| Crystal | Space group | Theory | Remark | Result | measured |
|---|---|---|---|---|---|
| rhombohedral CoPt2Al4 | R-3m, rhombohedral | r²SCAN | - | formation energy -0.93 eV/atom | - |
| tetragonal YPd2Au | P4/mmm, tetragonal | r²SCAN | metallic, and in good metals electrons carry most of the heat | bulk over shear modulus 2.72; longitudinal sound speed 4.17 km/s; transverse sound speed 2.07 km/s; mean sound speed 2.32 km/s; Debye temperature 265 K; minimum lattice thermal conductivity 0.68 W/(m K) | - |
| trigonal niobium subcarbide | P-3m1, trigonal | r²SCAN | - | elastic constant (C11) 428 GPa; elastic constant (C12) 150 GPa; elastic constant (C13) 122 GPa; elastic constant (C33) 436 GPa; elastic constant (C44) 69.9 GPa; elastic constant (C14) -43.5 GPa | - |
| BaMgCu2 | P63/mmc | r²SCAN | - | absorption of a small sphere in water (400 to 700 nm) 34 μm²/μm³; absorption of a small sphere in water (700 to 1350 nm) 6.6 μm²/μm³ | - |
| tetragonal CaAu2GaSn | P4/nmm, tetragonal | r²SCAN | - | calculated band gap with spin-orbit coupling 0.00 eV | - |
| Ca3NiPd2Pt6 | R-3m | r²SCAN | - | elastic constant (C11) 255 GPa; elastic constant (C12) 109 GPa; elastic constant (C13) 82.6 GPa; elastic constant (C33) 243 GPa; elastic constant (C44) 48.4 GPa; elastic constant (C14) 6.5 GPa | - |
| tetragonal SrPdF4 | I4/mcm, tetragonal | r²SCAN | - | bulk modulus 73 GPa | - |
| Ca3Ag4Al2 | C2/m | r²SCAN | - | volume 23.0 Å³/atom | - |
| LaPt4Ga | Cmmm | r²SCAN | - | field gradient Vzz (La) 15.5 ×10²¹ V/m²; field gradient's asymmetry (La) 0.29; quadrupole coupling size (La) 77.3 MHz; highest NQR line (La) 16.4 MHz; field gradient Vzz (Ga) 6.74 ×10²¹ V/m²; field gradient's asymmetry (Ga) 0.76 | - |
| monoclinic CuSc2(P2O7)2 | P2_1/c, monoclinic | r²SCAN | - | electron mass (along a) 15 m_e; electron mass (along b) 24 m_e | - |
| tetragonal SrMgAgAu2 | I-4m2, tetragonal | r²SCAN | metallic, and in good metals electrons carry most of the heat | bulk over shear modulus 3.51; longitudinal sound speed 3.17 km/s; transverse sound speed 1.44 km/s; mean sound speed 1.63 km/s; Debye temperature 170 K; minimum lattice thermal conductivity 0.42 W/(m K) | - |
| monoclinic Mo2Ni6Rh | C2/m, monoclinic | r²SCAN | - | nearest neighbours (Mo–Ni) 2.49 Å; nearest neighbours (Ni–Ni) 2.52 Å; nearest neighbours (Ni–Rh) 2.57 Å | - |
| C16H10CdCl2N10S2 | P-1 | r²SCAN+rVV10 | - | energy above hull 308 meV/atom; cohesive energy 4.97 eV/atom; density 1.92 g/cm³ | - |
| orthorhombic Pd3PtSb2 | Cmc2_1, orthorhombic | r²SCAN | - | mean Bader charge (Pd) -0.21 e; mean Bader charge (Pt) -0.65 e; mean Bader charge (Sb) 0.64 e | - |
| diamond cubic elemental tin | - | r²SCAN | - | shear modulus 25.7 GPa; Young's modulus 64.4 GPa; Poisson ratio 0.25; density 5.57 g/cm³; hydrostatic bulk modulus 42.9 GPa; universal anisotropy index 0.44 | density 5.8 g/cm³ (α, 293 K), bulk modulus 42.6 GPa (α (diamond cubic)); Sn (I41/amd): shear modulus 18 GPa, Young's modulus 50 GPa, Poisson's ratio 0.36 |
| hexagonal TaPtSi | P-62m, hexagonal | r²SCAN | - | mean interband ε2 from 800 to 2500 nm 29 | - |